Crystal & Space group & Case & Functional & Remark & Result & measured \\
\hline
FeSb2 & Pnnm & - & DFT (LDA) & doubtful & N(E) within ~0.2 eV of EF 0.614 states/eV per atom & - \\
rock-salt SnSe & Fm-3m & Sb substituting for Sn, 1 in 16 & DFT-PBE & doubtful: it includes the strain energy of another functional's geometry & substitution energy 0.84 eV & - \\
MgBC & No. 187 & - & PBEsol+D3(BJ) & doubtful: it includes the strain energy of another functional's geometry & heat of formation -0.06 eV per atom & - \\
lead tin iodide (PbSnI6) & No. 146 & 2D form, thickness 1 layer & rev-vdW-DF2 & - & ionization energy 6.35 eV & - \\
Cu2CdSn intermetallic & No. 187 & - & PET-MAD-S 1.6 (machine-learned potential) & - & mean atomic volume 18.4 Å^3/atom & - \\
NaNO2 & Imm2 & (110) surface, 14.8 Å film & revTPSS & - & electron affinity (EA) 3.05 eV & - \\
Sb2SeTe2 & No. 160 & 2D form, 2L & HSE06@PBE & - & calculated lowest direct bandgap 0.639 eV & bulk Sb2SeTe2 (alloy, R-3m): band gap = 0.42 eV (98 K, FTIR) \\
CuCrSe2 & R3m & (11-20) surface, 7.3 Å film & DFT (r2SCAN) & doubtful: it includes the strain energy of another functional's geometry & surface energy γ 0.62 J/m² & - \\
molybdenum phosphide (MoP) & No. 187 & (11-20)-oriented surface, 11.2 Å thick & DFT-PBEsol & - & surface energy γ 2.71 J/m² & - \\
mercury barium copper oxide (HgBa2CuO4) & No. 123 & - & DFT-PBEsol & - & a-axis length 3.871 Å; c 9.625 Å & a = 3.86, c = 9.5 Å (Hg-1201) \\
LaAuAl3 intermetallic & No. 107 & La_i⁰ center, 25-atom host supercell & rSCAN & - & N(E) within ~0.4 eV of EF 0.344 states/eV per atom & - \\
SnGe3 & Pmn21 & - & CHGNet 0.3.0 (machine-learned potential) & doubtful: it relaxed to a cell whose proportions differ from the given one's by over 8% & mean atomic volume 26.8 Å^3/atom & - \\
zirconium copper silicide (ZrCuSi2) & No. 129 & Ta_Zr center, 12.5% Ta-doped & DFT-PBEsol & - & N(E) within ~0.4 eV of EF 0.307 states/eV per atom & - \\
rutile TiO2 & - & N_O center, -1.2% biaxial strain in the (001) plane, 1/16 doping & DFT (r2SCAN) & - & calculated energy gap between occupied and unoccupied states 1.041 eV & - \\
In5PAs4 & R3m & (11-20) surface, 8.6 Å film & rev-vdW-DF2 & - & ionization energy 5.07 eV & - \\
cadmium mercury zinc telluride (CdHgZnTe3) & No. 44 & (010)-oriented surface, 9.0 Å thick & DFT-PBE & doubtful: it includes the strain energy of another functional's geometry & surface energy γ 0.16 J/m² & - \\